First-principles data

[HSE06] SbTaO4 (space group Pnc2): calculated electronic band gap = 4.00 eV; vs expt.: SbTaO4 (phase not stated): band gap 3.7 eV (powder)
[HSE06] La4Sc4SeS (space group C2/m): calculated electronic band gap = 0.00 eV
[RS-DDH] Al5Ga2As5Sb2 (space group R3m): calculated electronic band gap = 0.86 eV
[HSE06] NiSiO3 (space group R-3), -2.25% uniaxial strain along [0001]: calculated electronic band gap = 5.13 eV
[HSEsol] MgY3N (space group Pm-3m): calculated electronic band gap = 0.00 eV
[BEEF-vdW] Al8N5P3 (space group P3m1): calculated electronic band gap = 0.00 eV
[rev-vdW-DF2] Y6C3SeS2 (space group C2/m): calculated electronic band gap = 0.00 eV
[AK13] Fr2TlGaCl6 (space group Fm-3m): calculated electronic band gap = 3.45 eV
[HSE06] YBiO3 (yttrium bismuth oxide) (space group R3c): calculated electronic band gap = 4.43 eV; vs expt.: YBiO3 (defective fluorite-type cubic, Fm-3m): smallest direct gap 3.6 eV (film, spectroscopic ellipsometry and optical transmission)
[HISS] Sr2Mg3O5 (strontium magnesium oxide) (space group Immm), +0.8% uniaxial strain along [001]: calculated electronic band gap = 4.21 eV
[vdW-DF3-opt1] Ag-Cu-Al compound AgCu3Al4 (space group Cmmm): calculated electronic band gap = 0.00 eV
[HISS] RbK2InCl4 (rubidium potassium indium chloride) (space group P2/m), +0.75% biaxial strain in the (001) plane: calculated electronic band gap = 4.59 eV
[LDA] Zr2PdN (zirconium palladium nitride) (space group R-3m), on the lattice of Ti2PdN: calculated electronic band gap = 0.00 eV
[r2SCAN+SOC] Sr-Pt-Zn compound Sr2PtZn (space group R3m): calculated electronic band gap = 0.00 eV
[CAM-B3LYP] RbInS2 (rubidium indium sulfide) (space group I4/mcm): calculated electronic band gap = 5.96 eV
[HSEsol] Co-Ag compound CoAg5 (space group Cmmm), on the lattice of PtAg5: calculated electronic band gap = 0.00 eV
[PBEsol] BaSn3Te4 (barium tin telluride) (space group Cmmm), on the lattice of BaPb3Te4: calculated electronic band gap = 0.41 eV
[PBEsol] TiSi3C4 (space group Amm2): calculated electronic band gap = 1.39 eV
[rVV10] PdGeS4 (space group P2/m), at 4 GPa (remark: doubtful: it relaxed to a cell whose proportions differ from the given one's by over 8%): calculated electronic band gap = 0.00 eV
[LDA] HfMoWC2 (space group R3m), on the lattice of HfTiWC2: calculated electronic band gap = 0.00 eV
[r2SCAN] CaCuSi3 (calcium copper silicide) (space group I4mm), on the lattice of CaPtSi3: calculated electronic band gap = 0.00 eV
[WC] Ni-Pd-Cd compound Ni3PdCd8 (space group Pm-3m): calculated electronic band gap = 0.00 eV
[HSE06] RbKLi2Se2 (rubidium potassium lithium selenide) (space group P4mm): calculated electronic band gap = 3.36 eV
[HSEsol] LiBa2CuO4 (space group P4/mmm): calculated electronic band gap = 2.01 eV